DFT results

Within r2SCAN+rVV10, MgSiTe3 (C2/m, #12) is found to have a volume of 32.0 Å³ per atom.

Sm3Cu3Sb4 (I-43d) was studied in PBE, where its volume equals 22.8 Å³ per atom.

Rb2CuF5 (P4/mmm) was studied in r²SCAN, where its volume equals 18.3 Å³ per atom.

MoLa2O6 (I-42m, #121) was studied in HSE06, where its volume equals 16.5 Å³ per atom. When it is measured, the volume is 14.85 Å³/atom (diffraction).

Within r2SCAN+U+rVV10, FeAu3Cl6 (R-3) is found to have a volume of 23.0 Å³ per atom.

Within rev-vdW-DF2, LuInSe2 (R-3m) is found to have a volume of 27.2 Å³ per atom.

Within r2SCAN+U, FeMnOF3 (P-42_1m, #113) is found to have a volume of 11.9 Å³ per atom.

Within r²SCAN, NaSr2YSe4 (Cmmm) is found to have a volume of 28.7 Å³ per atom.

Ni2Co3Ce (P6/mmm, #191) was studied in r²SCAN, where its volume equals 13.7 Å³ per atom.

Within PBE, ZrCu2Zn (Fm-3m) is found to have a volume of 15.0 Å³ per atom. Experimentally, it has a volume of 14.75 Å³/atom (diffraction).

VOCl2 (C2/c, #15) was studied in r2SCAN+U+rVV10, where its volume equals 18.6 Å³ per atom.

La2GeAs (Cmcm) was studied in r²SCAN, where its volume equals 28.8 Å³ per atom.

ZnAs (Pbca, #61) was studied in r²SCAN, where its volume equals 19.4 Å³ per atom. Experiment gives ZnAs (Pbca) a volume of 19.49 Å³/atom (300 K, diffraction).

Within r2SCAN0, fluorite CaF2 is found to have a volume of 13.3 Å³ per atom. Experiment gives it a volume of 13.59 Å³/atom (298 K, diffraction).

Tl2Cd2Te3 (P63/mmc) was studied in r²SCAN, where its volume equals 37.1 Å³ per atom.

Within HSEsol, BaAgAs (P63/mmc) is found to have a volume of 26.8 Å³ per atom. Experimentally, it has a volume of 27.32 Å³/atom (diffraction).